{"compound": "Pb5S2Se3", "space_group": "C2/m", "system": "neutral Se vacancy (site 2 of 2), 30-atom cell", "method": "rSCAN", "remark": "doubtful", "calculated maximum gap around the Fermi energy [eV]": 0.384}
{"compound": "Co3NiSi8", "space_group": "Pmmm", "method": "r²SCAN", "DOS within ~0.4 eV of EF [states/eV per atom]": 0.249}
{"compound": "ordered GeS0.75Se1.25(100) slab", "space_group": "C2", "system": "10.2 Å slab", "method": "LDA", "remark": "doubtful: it includes the strain energy of another functional's geometry", "surface energy γ [J m-2]": 0.37}
{"compound": "ordered CsPbBr0.5Cl2.5", "space_group": "I4/mmm", "method": "MACE-MPA-0+D3(BJ) (machine-learned potential)", "remark": "doubtful: the cell and its end members may not have kept one structure", "formation energy referenced to the Pm-3m phases of CsPbBr3 and CsPbCl3 [meV per atom]": 0.958}
{"compound": "γ-InSe", "system": "free-standing 2D crystal, 2L", "lab value": "InSe (layered, R3m): electron affinity = 4.45 eV (few layers)", "method": "HSE06@PBE", "EA [eV]": 4.32}
{"compound": "ordered Zr0.25Hf0.75O2", "space_group": "Cmmm", "method": "LDA", "mean atomic volume [Å³/atom]": 12.2}
{"compound": "AlCu(10-10) slab", "space_group": "R-3m", "system": "4.0 Å slab", "method": "PBEsol", "remark": "doubtful: it includes the strain energy of another functional's geometry", "surface energy γ [J m-2]": 1.53}
{"compound": "Ba4Zr2TiNbO12", "space_group": "I4/mmm", "method": "PBE", "formation energy referenced to the P4/mmm phases of Ba2ZrTiO6 and Ba2ZrNbO6 [meV per atom]": -5.314}
{"compound": "CoAgCu", "space_group": "P3m1", "method": "PBEsol", "remark": "not the ground state", "DOS within ~0.4 eV of EF [states/eV per atom]": 0.847, "spin polarization near the Fermi level [%]": -65.03, "maximum atom-resolved spin moment [μ_B]": 1.702}
{"compound": "delafossite CuGaO2", "space_group": "R-3m", "system": "(11-20) surface, 7.4 Å film", "lab value": "bulk CuGaO2 (R-3m): band gap = 2.55 eV (powder, optical absorption)", "method": "B3LYP+D3(BJ)", "calculated band gap Eg [eV]": 2.39}
{"compound": "RuIr", "space_group": "R-3m", "method": "PBEsol", "mean atomic volume [Å³/atom]": 13.7}
{"compound": "ordered Ga0.6Al0.4As0.6Sb0.4", "space_group": "R3m", "method": "PET-OMat-S (machine-learned potential)", "mean atomic volume [Å³/atom]": 26.3}
{"compound": "PtNiSi2(100) slab", "space_group": "Pmn2_1", "system": "8.8 Å slab", "method": "WC", "surface energy γ [J m-2]": 1.98}
{"compound": "CeAgZnAs2", "space_group": "P3m1", "method": "PBE", "maximum atom-resolved spin moment [μ_B]": 0.896}
{"compound": "ordered Hf0.5Ti0.5Si2", "space_group": "Amm2", "system": "neutral vacancy on the Si sublattice (site 3 of 4), periodic cell with 30 atoms", "method": "r²SCAN", "DOS within ~0.4 eV of EF [states/eV per atom]": 0.272}
{"compound": "PtSSe", "space_group": "P2_1/m", "method": "PBE+D3(BJ)", "mean atomic volume [Å³/atom]": 18.5}
{"compound": "Cd3Hg3Se2Te4", "space_group": "P1", "system": "substitutional Cl on the Se site (site 1 of 2), on 1 of 4 sublattice sites", "method": "r²SCAN", "substitution energy [eV]": 0.17}
{"compound": "ordered CuIn0.5Al0.5O2", "space_group": "R-3m", "method": "r²SCAN", "remark": "doubtful: it includes the strain energy of another functional's geometry", "E_form [eV atom⁻¹]": -1.73}
{"compound": "Zr2Ir", "space_group": "I4/mcm", "system": "(101) surface, 6.4 Å film", "method": "PBEsol", "work function φ [eV]": 3.90}
{"compound": "GeSb2Se2Te2", "space_group": "R3m", "method": "LDA", "lowest q = 0 optical phonon frequency ν_opt (minus sign if imaginary) [cm^-1]": 46.81}
{"compound": "Ge2As2Te5", "space_group": "P-3m1", "system": "substitutional Al on the Ge site, on 1 of 8 sublattice sites", "method": "rev-vdW-DF2", "lattice parameter along the a axis [Å]": 4.141, "⟨dNN⟩ (dopant site, 6-fold coordination) [Å]": 2.888, "per-atom volume change ΔV/V0 [%]": -0.673}
{"compound": "Cu2Se3S", "space_group": "Pm", "method": "PET-OMAD-S (machine-learned potential)", "GH [GPa]": 22.95, "isotropic Young's modulus in the Voigt–Reuss–Hill (VRH) scheme [GPa]": 62.79, "highest Gamma-point phonon wavenumber of the calculated cell [cm^-1]": 355.3, "formation energy referenced to the Pnnm phases of CuS2 and CuSe2 [meV per atom]": 14.09}
{"compound": "ordered Ge0.25Si0.75(11-20) slab", "space_group": "P3m1", "system": "hydrogen-terminated film, 3.9 Å thick", "method": "PBE0@PBE", "EA [eV]": 2.04}
{"compound": "GeSiCSn", "space_group": "P3m1", "method": "PBEsol", "DOS within ~0.4 eV of EF [states/eV per atom]": 0.098}